Calculated properties

According to LDA, ZnCd3Se4O12 (P-1, no. 2) has an atomic volume of 12.2 A^3/atom.
According to PET-MAD-S 1.6 (machine-learned potential), YGa2ScN4 (P3m1, no. 156) has an atomic volume of 13.8 A^3/atom.
At the PBEsol level, InBr (Cmcm, no. 63) shows an atomic volume of 30.3 A^3/atom. In experiments on it, the volume is 32.67 Å³/atom (diffraction).
According to r2SCAN, Mo3Ag2 (C2/m, no. 12) has an atomic volume of 16.0 A^3/atom.
At the PBEsol level, LaYScTl9 (P3m1, no. 156) shows an atomic volume of 25.8 A^3/atom.
At the PET-OMAD-S (machine-learned potential) level, Ta3Nb3P2N4 (P1, no. 1) shows an atomic volume of 12.4 A^3/atom.
According to PET-MAD-S 1.6+D3(BJ) (machine-learned potential), InSe (R3m, no. 160) has an atomic volume of 29.2 A^3/atom.
According to r2SCAN, Ge (C2/m, no. 12) has an atomic volume of 23.8 A^3/atom. When Ge (Fd-3m) is measured, the volume is 22.63 Å³/atom (diffraction).
According to MACE-MPA-0 (machine-learned potential), MgCdZnO3 (P3m1, no. 156) has an atomic volume of 13.8 A^3/atom.
According to MACE-MPA-0+D3(BJ) (machine-learned potential), SiO2 (P6222) has an atomic volume of 13.8 A^3/atom. As measured, it has a volume of 13.23 Å³/atom (diffraction).
According to PBE+D3(BJ), MoSeTe (R3m, no. 160) has an atomic volume of 21.8 A^3/atom.
According to PBE, ilmenite-type ZnSnO3 (R-3) has an atomic volume of 11.9 A^3/atom.
According to PBEsol, Si3SnGe2 (Cm, no. 8) has an atomic volume of 23.1 A^3/atom.
At the r2SCAN level, GaAl2As3 (P3m1, no. 156) shows an atomic volume of 22.8 A^3/atom.
At the PET-OMat-S+D3(BJ) (machine-learned potential) level, K2NaNb3S9 (P3m1, no. 156) shows an atomic volume of 23.2 A^3/atom.
At the PBE level, GaAlAsP (I212121, no. 24) shows an atomic volume of 22.2 A^3/atom.
At the PBEsol level, purple plague (AuAl2) shows an atomic volume of 18.0 A^3/atom. In the lab, it shows a volume of 18.00 Å³/atom (diffraction).
At the PBE+D3(BJ) level, Sn3S2Se3Te (Cm, no. 8) shows an atomic volume of 25.8 A^3/atom.
According to GFN1-xTB (tight binding), α-Sn (Fd-3m) has an atomic volume of 34.4 A^3/atom. Measurements on Sn (Fd-3m) find a volume of 34.19 Å³/atom (diffraction).
At the PBE level, B2NP (P3m1, no. 156) shows an atomic volume of 8.9 A^3/atom.
According to revPBE, Al (Fm-3m) has an atomic volume of 16.4 A^3/atom. When it is measured, the volume is 16.41 Å³/atom (diffraction).
According to r2SCAN, Yb4Se3S (Pm-3m) has an atomic volume of 23.9 A^3/atom.
According to r2SCAN, VFeBi (F-43m, no. 216) has an atomic volume of 17.0 A^3/atom.
According to SevenNet-0 (machine-learned potential), GaAlNP (P3m1, no. 156) has an atomic volume of 16.2 A^3/atom.